CaCu5-type Co5Gd was studied in PET-OMat-S (machine-learned potential), where its E_form equals -0.09 eV per atom. a (11-20)-oriented wurtzite ZnS surface (film thickness 5.8 Å) was studied in r²SCAN, where its E_surf equals 0.54 J m⁻². a (010)-oriented Al3CuNiCo surface (Amm2, #38) (film thickness 6.1 Å) was studied in SevenNet-l3i5 (machine-learned potential), where its E_surf equals 1.32 J m⁻². A 2D sheet of CdCl2-type CoCl2 (1-layer) was studied in r2SCAN+rVV10, where its ionization potential equals 6.87 eV. Within PET-OMAD-S (machine-learned potential), ordered Ta0.5Nb0.5N (Pmc2_1, #26) is found to have a bulk modulus B0 of 232 GPa. Cd2SSe (Cm) was studied in HSE06@PBE, where its calculated largest Eg near the Fermi energy equals 1.676 eV and its calculated energy of the lowest unoccupied state relative to the highest occupied state equals 1.676 eV. Within rev-vdW-DF2, Ta2NbSi6 (C222) is found to have a N(E) within ~0.2 eV of EF of 0.365 states/eV per atom. Within HSE06@PBE, a neutral hydrogen interstitial in Al4ZnMgO8 (F-43m, #216) (simulation box of 28 atoms) (remark: doubtful) is found to have a calculated largest Eg near the Fermi energy of 2.387 eV. Within HSE06, selenium-site bromine (next to 1 Cd and 3 Mg) in ordered Mg0.5Cd0.5Se (P6_3mc, #186) (doped with 25% bromine) (remark: doubtful) is found to have a total magnetization of the cell of 0.125 Bohr magnetons and a highest spin moment of any atom of 0.011 Bohr magnetons. Mg2Li (R32, #155) was studied in GGA-PBE, where its cell length a equals 5.461 Å, its unit-cell edge length c equals 15.10 Å, its mass per unit volume equals 1.420 g/cm3, its average distance from each atom to its closest neighbor equals 3.098 Å and its min. internuclear distance equals 3.096 Å. a (001)-oriented c-Na3PS4 surface (film thickness 10.4 Å) was studied in GGA-PBEsol, where its E_surf equals 0.31 J m⁻². BaSi6N8O (Imm2, #44) was studied in r²SCAN, where its cell length a equals 8.118 Å, its b-axis length equals 9.717 Å and its unit-cell edge length c equals 4.839 Å. In the lab, it shows a = 8.063, b = 9.665, c = 4.831 Å (X-ray diffraction, on the paper's own axes). Within HSE06+D3(BJ), the (11-20) surface of Ga2SiTe (P3m1) (6.2 Å film) is found to have a calculated direct band gap of 1.370 eV. Within LDA, a (010)-oriented ordered Mg0.8Zn0.2O surface (Immm, #71) (film thickness 6.3 Å) is found to have an electron affinity (EA) of 2.59 eV. Within r²SCAN, a neutral tantalum antisite on the molybdenum site in Mo3Ta (R-3m, #166) (simulation box of 32 atoms) is found to have a N(E) within ~0.4 eV of EF of 0.485 states/eV per atom. Within GGA-PBEsol, a (100)-oriented GaIn3Te2Se2 surface (C2, #5) (film thickness 12.2 Å) (remark: doubtful: the cells may differ in a second way, such as a distortion that only some of them made, so their differences needn't come from the stated change) is found to have an E_surf of 0.17 J m⁻². A 2D sheet of 1T-TaS2 (P-3m1, #164) (1-layer) was studied in LDA, where its WF equals 5.28 eV. Experiment gives TaS2 (P-3m1) a work function of 5.2 eV. Within GGA-PBE, gallium-site aluminum in zinc-blende GaAs (on 1 of 16 sublattice sites) is found to have a cell length a of 5.766 Å, a mean dopant-site bond length (CN = 4) of 2.484 Å and an atomic volume change ΔΩ/Ω0 of -0.106 %. a (11-20)-oriented YKF4 surface (R-3m, #166) (film thickness 10.1 Å) was studied in GGA-PBE, where its ionization potential equals 7.60 eV. Within GGA-PBE, ordered Sn0.5Ge0.5 (R-3m, #166) is found to have a volume per atom of 30.1 Å³/atom. Pb substituting for In in CdInAlO4 (R3m) (under +1.5% of biaxial strain in the (0001) plane (on the ordered crystal's own axes), 1 in 4) was studied in PBE+D3 (remark: doubtful: it includes the strain energy of another functional's geometry), where its substitution energy E_sub equals 2.06 eV. a (11-20)-oriented ordered Cd0.5Zn0.5Se surface (P3m1, #156) (film thickness 6.3 Å) was studied in PBE0@PBE, where its ionization potential equals 6.88 eV. Within MACE-MPA-0 (machine-learned potential), O substituting for N (next to 3 Ge) in Ge3Si3N8 (R3) (1 in 16) is found to have a substitution energy E_sub of -1.98 eV. Within GFN1-xTB (tight binding), a 2D sheet of WTi2SSe5 (remark: doubtful: so small a gap may close between the k-points) is found to have a calculated electronic band gap of 0.03 eV.